We ran r2SCAN meta-GGA on FeTlO2 [R3] and found that its ΔH_f is -1.28 eV atom⁻¹. When Rb2AgTaS4 [Fddd] is calculated with r2SCANh, the net magnetic moment μ is 0.00 μB/atom. We ran r2SCAN meta-GGA on CuNdS2 [P21/c] and found that its atomic volume is 19.9 Å^3/atom. Experiment gives it a volume of 19.83 Å³/atom (diffraction). We ran r2SCAN meta-GGA on β-ReCl4 [P2/c] and found that its theoretical density is 4.18 g cm⁻³, its ΔE vs. competing phases is -12 meV per atom and its cohesive energy is 3.39 eV atom⁻¹. When Rb2MoBr6 [P4/mnc] is calculated with r2SCAN+U+rVV10, the largest altermagnetic splitting between spin-up and spin-down bands is 0.05 eV and the altermagnetic (AM) stabilisation energy ΔE = min(E_non-AM) − min(E_AM) is 0.8 meV per magnetic atom. When SmSI-type HfNCl is calculated with HSE06 hybrid DFT, the theoretical smallest valence-to-conduction band separation at the same k-point is 3.64 eV. In experiments on it, the smallest direct gap is 4.0 eV (powder, optical spectroscopy). We ran r2SCAN meta-GGA on Cu2Y(0 1 1) surface [Imma] and found that its surface formation energy is 1.19 J m⁻². When hcp Ti is calculated with DFT (PBE), the atomic volume is 17.4 Å^3/atom. Measurements on it find a volume of 17.66 Å³/atom (diffraction).